Simulation summary

* AlIn3Sb3As (R3m): DFT (PBEsol) polycrystalline longitudinal elastic wave velocity vl 3.780 km s⁻¹, aggregate shear-wave velocity VS 2.039 km s⁻¹, θD from the mean sound velocity 214.5 K
* Bi2Sb2Se3Te3 (Cm): PBEsol+D3(BJ) (remark: doubtful: it includes the strain energy of another functional's geometry) E_f -0.2 eV atom⁻¹
* MgZnO2 (P3m1), neutral Mg-on-Zn antisite (site 2 of 2), 32-atom cell: HSE06@PBE theoretical largest Eg near the Fermi energy 3.523 eV, theoretical energy separation between the highest filled and lowest empty states 3.523 eV; vs lab value: MgZnO2 (alloy, P63mc): band gap 4.5 eV (film)
* Na1 P1 Sn1 (P6₃mc, No. 186), neutral vacancy on the sodium sublattice, 24-atom cell, from the pure elements: MACE-MPA-0 (machine-learned potential) energy of formation 1.1 eV
* ferroelectric LN (R3c, No. 161): DFT (PBEsol) elastic constant C44 58.57 GPa, Voigt-Reuss-Hill Poisson ratio ν_VRH 0.260, polycrystalline longitudinal elastic wave velocity vl 6.556 km s⁻¹, aggregate shear-wave velocity VS 3.736 km s⁻¹, θD from the mean sound velocity 564.2 K; vs lab value: C44 60.1 GPa (trigonal, single crystal, 293 K, ultrasonic), Poisson's ratio 0.25, longitudinal speed of sound 7.4 km/s, transverse speed of sound 3.57 km/s, Debye temperature 503 K
* GaSe (gallium(II) selenide), 2D form, under +2% of biaxial strain in its plane: PBE+D3 CBM depth below vacuum 4.1 eV
* Sb₂O₃ (antimony(III) oxide) (Pccn, No. 56), (001)-oriented surface, 10.8 Å film: DFT (PBE) theoretical direct gap Eg,dir 2.018 eV; vs lab value: bulk Sb2O3 (Pccn): band gap 3.32 eV (powder, UV-Vis diffuse reflectance)
* Al8 S3 Se1 Te4, neutral selenium antisite on the tellurium site (site 1 of 2) in a sheet, 32-atom cell: HSE06@PBE (remark: doubtful) ionization potential 5.6 eV
* Al1 Ga1 In6 N8 (Cm, No. 8): DFT (PBEsol) theoretical density 7.997 g/cm^3, ⟨dNN⟩ 2.174 angstrom, unit-cell parameter a 10.13 angstrom, lattice constant b 4.557 angstrom, unit-cell edge length c 9.038 angstrom, interaxial angle β in the conventional cell 116.7 degrees
* ordered Cd₀.₂₅Zn₀.₇₅S (P4̄3m, No. 215), neutral cadmium antisite on the zinc site, 32-atom cell: DFT (PBE) mean outward relaxation of the nearest neighbours around the defect 0.162 angstrom, largest displacement of a host atom 0.162 angstrom
* GaP (gallium(III) phosphide), (110)-oriented surface, 5.8 Å film: PBE0@PBE ionization potential 6.2 eV; vs lab value: ionisation energy 6.01 eV ((110) face)
* ZrSi₂ (zirconium disilicide) (Fddd, No. 70), germanium on the silicon site, 1 in 24: r2SCAN meta-GGA substitution energy E_sub 0.0 eV